CsClF6 (#148), +0.8% biaxial strain in the (0001) plane by SevenNet-l3i5 (machine-learned potential) => volume per atom 19.0 Å³ per atom
Sn2In2STe4 (#164) by DFT-LDA (remark: doubtful: it includes the strain energy of another functional's geometry) => formation energy from the elements -0.28 eV/atom
w-BAs, +1% biaxial strain in the (10-10) plane by BEEF-vdW => volume per atom 14.3 Å³ per atom; vs observed: unstrained BAs (F-43m): volume 13.63 Å³/atom (diffraction)
HfZr2TiN4 (#47) by SevenNet-0 (machine-learned potential) => formation energy from the elements -1.72 eV/atom
C54 TiSi2, +1.2% uniaxial strain along [001] by r2SCAN+rVV10 => DOS within ~0.2 eV of EF 0.353 states/eV per atom, direction-averaged Drude plasma frequency 5.320 eV, direction-averaged resistivity scaling figure of merit (ρ0λ) 11.93 10⁻¹⁶ Ω m², uniaxial tensile stress (negative in compression) 4.669 GPa; vs observed: unstrained TiSi2 (Fddd): plasma energy 4.2 eV (optical)
B1 GaN by GGA-PBEsol => computed energy band gap 0.52 eV; vs observed: GaN (wurtzite, P63mc): band gap 3.39 eV (298 K)
K2CaPbO4 (#10) by optB88-vdW => formation energy from the elements -2.04 eV/atom
tetragonal BaO2, +1.2% shear strain between [001] and [110] by r²SCAN => static dielectric constant 14.0; vs observed: unstrained BaO2 (I4/mmm): static permittivity 10.7 (298 K, at 2 MHz)
K2ThBr6 (#162) by HSE06+D3(BJ) (remark: doubtful) => direction-averaged hole mass mh (harmonic mean) 1.210 mₑ
YTi2N3 (#139), at 1.5 GPa by r²SCAN => DOS within ~0.2 eV of EF 0.400 states/eV per atom
NaMg4SbBi2 (#123) by r²SCAN => crystallographic density Dx 4.511 g/cc, average nearest-neighbor distance ⟨dNN⟩ 3.023 Å, lattice parameter along the a axis 4.702 Å, lattice constant c 10.99 Å, ⟨dNN⟩ (Na site, 20-fold coordination) 4.230 Å
InGa5AlP7 (#160) by GGA-PBEsol => formation energy from the elements -0.39 eV/atom
Au7Zn (#225) by PET-OMAD-S (machine-learned potential) => volume per atom 16.6 Å³ per atom
Ba2Ag5LaSe5S (Cm) by SevenNet-0 (machine-learned potential) => K0 41 GPa
Zr5Sn3O16 (#1) by r²SCAN => average ε∞ 4.953, long-wavelength refractive index n∞ averaged over polarisation directions 2.226
Ca2Ge4AsP3 (Pm), +6.75% shear strain between [010] and [001] by rVV10 => lowest optical-branch frequency at the BZ center (negative for an imaginary mode) 60.09 cm⁻¹